First-principles data

Q: What does PET-OMAD-S (machine-learned potential) give for Hf4PdPt [P4/mmm, #123] (+2.4% uniaxial strain along [001])?
A: The lowest Γ-point phonon frequency excluding acoustic modes (imaginary reported as negative) is 62.00 cm⁻¹.

Task: estimate the r²SCAN result for Li2BaCaAs2 [P-3m1] (on the lattice of Li2BaCaP2) (remark: without LO-TO splitting).
Answer: highest-frequency Γ mode without LO–TO splitting 427 cm⁻¹

Q: What does GGA-PBEsol give for IrKTe2 [P-3m1, #164]?
A: The K_0 is 50 GPa.

Q: What does GW (G0W0 from PBE) give for SSeZr [P21/m, #11] (+1.5% biaxial strain in the (100) plane, other dimensions held) (remark: doubtful: the step to a band edge, which was taken from another method's bands, may not hold here)?
A: The calculated band gap is 1.4 eV.
Experimentally, SSeZr (P-3m1) has a band gap of 1.46 eV (single crystal, n-type, approximate).

Q: What does LDA give for F6LiRb2Sc [Fm-3m, #225]?
A: The volume is 13 Å^3/atom.

Q: What does HSE give for NbPdSi [P63/mmc]?
A: The calculated band gap is 0.0 eV.

Task: estimate the HSE result for ZnTiTa [P4/nmm] (remark: doubtful: it includes the strain energy of another functional's geometry).
Answer: formation enthalpy 0.0 eV atom⁻¹

Q: What does LDA give for ScSnTe [P4/nmm] (at 4 GPa)?
A: The lowest Γ-point phonon frequency excluding acoustic modes (imaginary reported as negative) is 49.93 cm⁻¹.

Q: What does r2SCAN+rVV10 give for FeCo2GaC [P4/mmm]?
A: The total magnetic moment per atom is 0.8 Bohr magnetons per atom.

Q: What does mBEEF give for HfO10Ta2W [P4mm, #99] (remark: doubtful: it includes the strain energy of another functional's geometry)?
A: The formation enthalpy is -2.9 eV atom⁻¹.

Task: estimate the r2SCAN+SOC result for Al6PSb5 [P3m1] (remark: doubtful: it includes the strain energy of another functional's geometry).
Answer: formation enthalpy -0.3 eV atom⁻¹

Q: What does SevenNet-0 (machine-learned potential) give for Sr2LuBiO6 [C2/m]?
A: The Hill shear modulus is 57.96 GPa, the Young's modulus (Voigt–Reuss–Hill average) is 149.1 GPa, the ν_VRH is 0.286, the polycrystalline longitudinal sound velocity is 5.163 km/s, the polycrystalline shear wave velocity is 2.827 km/s and the elastic Debye temperature θ_D is 380.5 K.

Q: What does GGA-PBEsol give for Cu2NiZn [P4/mmm, #123]?
A: The a-axis lattice constant is 3.542 Å, the cell length c is 3.646 Å, the theoretical density is 9.116 g cm⁻³ and the mean NN distance is 2.505 Å.
When it is measured, a = 3.635, c = 3.635 Å (diffraction).

Q: What does SCAN+rVV10 give for AgI6InNaY [R3, #146]?
A: The formation enthalpy is -1.2 eV atom⁻¹.

Q: What does HSE12 give for BaGa2Mg4Si [P4/mmm, #123]?
A: The calculated band gap is 0.0 eV.

Task: estimate the PET-OMat-S (machine-learned potential) result for AlInGa4P4Sb2 [C2].
Answer: K_0 60 GPa

Task: estimate the HSE result for Pd3Ag [Pm-3m] (-0.75% biaxial strain in the (001) plane).
Answer: calculated band gap 0.0 eV

Task: estimate the PBEsol0 result for F6GaInMn [P312, #149] (+1.5% biaxial strain in the (0001) plane).
Answer: lowest Γ-point phonon frequency excluding acoustic modes (imaginary reported as negative) 51.04 cm⁻¹

Q: What does MACE-MPA-0 (machine-learned potential) give for AlBGaSb3 [Imm2, #44]?
A: The volume is 26 Å^3/atom.

Q: What does r²SCAN give for Al3As3GaP [R3m, #160]?
A: The a-axis lattice constant is 3.976 Å, the cell length c is 38.97 Å, the theoretical density is 3.795 g cm⁻³ and the mean NN distance is 2.421 Å.

Task: estimate the WC result for Ag2Zn [I4/mmm, #139] (+2.4% biaxial strain in the (100) plane, other dimensions held).
Answer: DOS within ~0.2 eV of E_F 0.289 states/eV per atom and mean Fermi velocity ⟨v_F⟩ 11.43 10⁵ m/s

Task: estimate the r²SCAN result for ordered BeSe0.4Te0.6 [I-4m2, #119].
Answer: volume 20 Å^3/atom

Q: What does r²SCAN give for F2Hg [Pnma, #62] (+1% uniaxial strain along [100])?
A: The volume is 13 Å^3/atom.
As measured, unstrained F2Hg (Fm-3m) has a volume of 14.17 Å³/atom (diffraction).

Task: estimate the r2SCAN+rVV10 result for CNTa4 [I-4m2, #119] (remark: doubtful: it includes the strain energy of another functional's geometry).
Answer: formation enthalpy -0.7 eV atom⁻¹